[PBEsol] CaSnSiO5 (C2/c): cell length a = 6.686 Å, lattice parameter b = 8.906 Å, cell length c = 7.171 Å; vs observed: a = 6.668 Å (X-ray diffraction, on the paper's own axes)
[r2SCAN+D3(BJ)] L-SbOF: cell length a = 8.827 Å, lattice parameter b = 4.065 Å, cell length c = 5.366 Å; vs observed: a = 8.873, b = 4.099, c = 5.483 Å (diffraction, on the paper's own axes)
[PBEsol] orthorhombic In3SbBi2 (Pmm2, #25): cell length a = 4.807 Å, lattice parameter b = 14.71 Å, cell length c = 4.876 Å
[PBEsol] trigonal CdZnSSe (P3m1, #156): cell length a = 4.040 Å, cell length c = 6.637 Å, crystallographic density D_x = 5.112 g/cc, mean distance to the closest neighbouring atom = 2.400 Å, shortest interatomic contact = 2.317 Å
[PBE] hexagonal Ca3TiCBi2 (P-6m2, #187), S substituting for Bi, 1 out of 8: cell length a = 3.772 Å, cell length c = 14.67 Å, average bond length at the dopant site (12 nearest neighbors) = 3.367 Å, atomic volume change ΔΩ/Ω_0 = -1.528 %
[r²SCAN] tetragonal AgCu (P4/nmm, #129): cell length a = 2.813 Å, cell length c = 7.284 Å, crystallographic density D_x = 9.880 g/cc, mean distance to the closest neighbouring atom = 2.588 Å, shortest interatomic contact = 2.474 Å; vs observed: AgCu (amorphous): density = 9.75 g/cm³ (metallic glass)
[PBE] monoclinic Sc2InGaN4 (P2/m, #10), Sn substituting for Ga, 1 out of 4: cell length a = 5.504 Å, lattice parameter b = 3.233 Å, cell length c = 5.585 Å, average bond length at the dopant site (6 nearest neighbors) = 2.266 Å, atomic volume change ΔΩ/Ω_0 = 1.763 %
[PBE+D3(BJ)] TiPtSe4 (P-3m1): cell length a = 3.645 Å, cell length c = 21.59 Å
[PBEsol] tetragonal Pt3Al (P4/mbm, #127), Pd substituting for Pt (site 1 of 3), 1 out of 24: cell length a = 5.439 Å, cell length c = 7.861 Å, average bond length at the dopant site (12 nearest neighbors) = 2.722 Å, atomic volume change ΔΩ/Ω_0 = -0.105 %
[r2SCAN+D3(BJ)] trigonal TaWS3Te (P3m1, #156), vanadium substituting for Ta, 1 out of 4: cell length a = 3.320 Å, cell length c = 12.59 Å, average bond length at the dopant site (6 nearest neighbors) = 2.394 Å, atomic volume change ΔΩ/Ω_0 = -1.327 %
[PBE] trigonal Ge2SiC (P3m1, #156): cell length a = 3.592 Å, cell length c = 6.088 Å, crystallographic density D_x = 4.524 g/cc, mean distance to the closest neighbouring atom = 2.133 Å, shortest interatomic contact = 2.030 Å
[r²SCAN] CaPd2As2 (I4/mmm): cell length a = 4.302 Å, cell length c = 10.25 Å, crystallographic density D_x = 7.053 g/cc, mean distance to the closest neighbouring atom = 2.650 Å, shortest interatomic contact = 2.455 Å; vs observed: a = 4.282, c = 10.088 Å (ThCr2Si2-type, collapsed tetragonal, powder XRD)
[PBEsol] tetragonal PtCuAl4 (I422, #97): cell length a = 6.086 Å, cell length c = 4.936 Å
[PBEsol] hexagonal Fe2GeSi (P-6m2, #187): cell length a = 4.866 Å, cell length c = 7.686 Å
[PBEsol] antifluorite Mg2Ge: cell length a = 6.361 Å; vs observed: a = 6.38 Å (antifluorite, 298 K)
[LDA] orthorhombic HfGeO4 (Cmmm, #65): cell length a = 6.455 Å, lattice parameter b = 6.576 Å, cell length c = 3.023 Å